Simulation summary

| Compound | Symmetry | Case | experiment | Method | Remark | Result |
|---|---|---|---|---|---|---|
| Cu2Bi2O2SSe | P4mm | - | - | PBEsol+D3(BJ) | - | elastic stiffness c13 80.35 GPa; elastic stiffness c33 119.7 GPa; elastic stiffness c44 48.73 GPa; Poisson's ratio (Voigt–Reuss–Hill average) 0.314 |
| rock-salt InN | Fm-3m | +1% axial strain in the [111] direction | unstrained InN (P63mc): band gap 0.67 eV | HISS | - | computed Eg 1.94 eV |
| MgPd5 | Cmmm | - | - | PBEsol | without LO-TO splitting | ω_max(Γ) 272 1/cm |
| CoPtGe2Si2 | R-3m | - | - | MS-PBEl | - | N(E) within ~0.2 eV of EF 0.214 states/eV per atom |
| Mo3SnS7Te | P3m1 | - | - | HISS+SOC | - | computed Eg 0.00 eV |
| Cu4Sn2S2TeSe3 | P1 | - | - | MACE-MPA-0 (machine-learned potential) | - | B0 50 GPa |
| 2H-WSe2 | - | [1-100], [11-20] shear strain component = +4.5% | - | r2SCAN+D3(BJ) | - | frequency of the lowest Γ-point optical mode (negative values denote imaginary frequencies) 21.61 1/cm |
| Mg2SnSiAs4 | I-4 | - | - | PBEsol | - | B0 56 GPa |
| MgCd5S4TeSe | Cm | - | - | WC | - | formation energy -0.70 eV per atom |
| Na3AgF3Br | Pm-3m | - | - | LDA | doubtful: it includes the strain energy of another functional's geometry | formation energy -1.91 eV per atom |
| Rb2NaIrCl6 | I4/m | - | - | r2SCAN | - | frequency of the lowest Γ-point optical mode (negative values denote imaginary frequencies) 23.22 1/cm; average ε∞ 2.995; long-wavelength refractive index n∞ averaged over polarisation directions 1.730 |
| Ag2SnS2Te | Imm2 | - | - | HSE06 | - | electron effective mass m* 0.13 m_e |
| CsKMg2SbAs | Imm2 | - | - | mBEEF | - | atomic volume 32.9 A^3/atom |
| Mo2SSe2Te | Pm | (001) plane strained biaxially by +2% | - | HSE06+D3 | - | computed min. direct gap 1.746 eV; strain energy 10.92 meV atom⁻¹; half-trace of the in-plane stress tensor (compression negative) 4.225 GPa |
| ZnCd3SSe2Te | Cm | - | - | HSE06 | without LO-TO splitting | ω_max(Γ) 263 1/cm |
| Ti2C | P-3m1 | - | - | LDA | without LO-TO splitting | ω_max(Γ) 651 1/cm |
| Zr2CoAl8 | P4/mmm | - | - | r2SCAN | - | lattice parameter along the a axis 4.092 Å; length of lattice vector c 10.74 Å; crystallographic density Dx 4.221 g/cm3; mean nearest-neighbour distance 2.670 Å |
| ScZr4Cd | Cmmm | - | - | r2SCAN | doubtful: it relaxed to a cell whose proportions differ from the given one's by over 8% | frequency of the lowest Γ-point optical mode (negative values denote imaginary frequencies) 65.21 1/cm |
| ScPt2Ga | P6_3/mmc | - | - | PET-MAD-S 1.6 (machine-learned potential) | without LO-TO splitting | ω_max(Γ) 228 1/cm |
| trirutile MgTa2O6 | - | (001) plane strained biaxially by +1.5% | unstrained MgTa2O6 (P42/mnm): band gap 4.28 eV (absorption edge in optical transmission) | r2SCAN | - | computed Eg 3.33 eV |
| BaMgO2 | Pnma | - | - | PET-OMat-S (machine-learned potential) | - | frequency of the lowest Γ-point optical mode (negative values denote imaginary frequencies) 16.81 1/cm; isotropic average of the lattice thermal conductivity tensor at room temperature 3.655 W m⁻¹ K⁻¹; mean κ_lat of the monoisotopic crystal at room temperature 3.694 W m⁻¹ K⁻¹ |
| Ti2PtPd | Cmmm | - | - | optB88-vdW | doubtful: it includes the strain energy of another functional's geometry | formation energy -0.75 eV per atom |
| NiHgF6 | R-3 | - | - | TASK | doubtful | hole effective mass (harmonic mean over directions) 3.614 m_e |
| In2Si2O7 | C2/m | +2% uniaxial strain along [001], other dimensions held | - | r2SCAN | - | computed min. direct gap 3.496 eV |